DFT results

| crystal | space group | system | theory | remark | result | measured |
|---|---|---|---|---|---|---|
| Ti2SnSe6 | C2/m, #12 | - | rev-vdW-DF2 | - | calculated bandgap energy 0.00 eV | - |
| MnNi3Pt | I4mm, #107 | at the lattice parameters of MnNi3Co | HSEsol | - | calculated bandgap energy 0.00 eV | - |
| Sc2PdCu | P4/mmm, #123 | - | r²SCAN | - | C13 84.06 GPa; C33 149.7 GPa; C44 46.96 GPa; ν_VRH 0.328; longitudinal sound speed in the polycrystalline material 5.112 km s⁻¹; shear sound speed (polycrystalline) 2.587 km s⁻¹ | - |
| ZnCuAl4O8 | F-43m, #216 | external pressure of 8 GPa | MACE-MPA-0 (machine-learned potential) | - | atomic volume 9.4 Å³/atom | - |
| δ′-Ti2N | - | uniaxial [001] strain of -1.2% | r²SCAN | - | mean transverse strain ε_trans 0.219 % | - |
| tetragonal Zn3P2 | - | under biaxial strain of -1% in the (001) plane | r²SCAN | - | atomic volume 18.1 Å³/atom | unstrained Zn3P2 (P42/nmc): volume = 18.59 Å³/atom (diffraction) |
| W3TiC2Ge2 | P3m1, #156 | - | r2SCAN+SOC | - | D(E) averaged from about 0.2 eV below to about 0.2 eV above EF 0.357 states/eV per atom | - |
| W6Co6C | Fd-3m, #227 | - | GGA-PBE | - | E_form -0.07 eV per atom | - |
| CsCu2P | I4_1/amd, #141 | - | GLLB-SC | doubtful | hole effective mass (harmonic mean over directions) 0.933 mₑ | - |
| Cd2NF | I4_1/amd, #141 | - | DFT-LDA | doubtful: it includes the strain energy of another functional's geometry | E_form -0.62 eV per atom | - |
| Cs2MnF4 | I4/mmm, #139 | - | r2SCAN+rVV10 | not the ground state | average electron effective mass 0.43 mₑ | - |
| ordered PbSe0.25S0.75 | Cmmm, #65 | - | r²SCAN | - | calculated bandgap energy 0.63 eV | - |